Np3Tl (Pm-3m): calculated and measured properties

Volume. Calculations give 29.86 Å³/atom with hybrid DFT (HSE06), 23.12 Å³/atom with DFT (PBEsol), 25.31 Å³/atom with PET-OMat-S (machine-learned potential), 30.59 Å³/atom with HISS and 26.71 Å³/atom with DFT (r2SCAN). Measurements give 26.16 Å³/atom (diffraction).

Lattice constant a. Calculations give 4.522 Å with DFT (PBEsol). Measurements give 4.712 Å (diffraction).